## gadolinium scandium oxide (GdScO2) in R-3m
optB86b-vdW+U results
maximum spin magnetic moment on a single atom: 6.846 Bohr magnetons

## Gd6TeO12 in R-3
DFT-PBEsol results
maximum spin magnetic moment on a single atom: 6.835 Bohr magnetons

## vanadium(III) oxide chloride in C2/m
HSE06+D3(BJ) results
maximum spin magnetic moment on a single atom: 1.611 Bohr magnetons
experimental value: VOCl (Pmmn): ordered moment 1.3 μB (for V, roughly, at 2 K, by neutron diffraction, on a powder)

## strontium iron oxide (SrFe2O6) in P-31m
PBEsol0 results
remark: not the ground state
maximum spin magnetic moment on a single atom: 2.595 Bohr magnetons

## HgMn3Se3Te in P3m1
M06-SX results
remark: not the ground state
maximum spin magnetic moment on a single atom: 4.594 Bohr magnetons

## Ca2Fe2OS2F2 in I4/mmm
DFT (r2SCAN) results
maximum spin magnetic moment on a single atom: 3.402 Bohr magnetons

## barium monoferrite (BaFe2S4) in I4/m
DFT-PBEsol results
maximum spin magnetic moment on a single atom: 2.120 Bohr magnetons

## SmYO2Br2 in Imma, +1% biaxial strain in the (001) plane, other dimensions held
HSE06+D3(BJ) results
maximum spin magnetic moment on a single atom: 4.906 Bohr magnetons

## VClBr3 in Pmn21, at 3 GPa
HSE06+D3(BJ) results
maximum spin magnetic moment on a single atom: 0.952 Bohr magnetons

## VCrPt4 in Pmmm, +1.5% uniaxial strain along [010]
hybrid DFT (HSE06) results
remark: doubtful: the cells may be in different spin or electronic states, so their differences needn't come from the stated change
maximum spin magnetic moment on a single atom: 3.553 Bohr magnetons
strain-induced change in total energy: -0.682 meV atom⁻¹
uniaxial stress σ (positive in tension): 0.369 GPa

## BaFeZnF6 in P312
rMS-RPBEl results
maximum spin magnetic moment on a single atom: 3.715 Bohr magnetons

## CuC2N2O2 in P-1
r2SCAN+D3(BJ) results
remark: not the ground state
maximum spin magnetic moment on a single atom: 0.687 Bohr magnetons

## FeNbO4 in Pnc2
MVS results
remark: not the ground state
maximum spin magnetic moment on a single atom: 4.170 Bohr magnetons

## GdCuOSe in P4/nmm, +2.25% uniaxial strain along [100]
HLE17 results
maximum spin magnetic moment on a single atom: 6.601 Bohr magnetons

## magnesium nickel oxide (MgNiO2) in Pmmm, -1.5% uniaxial strain along [001]
TASK results
maximum spin magnetic moment on a single atom: 1.546 Bohr magnetons

## nickel perrhenate in P-3m1, +1% biaxial strain in the (0001) plane
LDA+U results
maximum spin magnetic moment on a single atom: 1.785 Bohr magnetons
strain-induced change in total energy: 0.910 meV atom⁻¹
direction-averaged in-plane stress σip (positive for tension): 1.023 GPa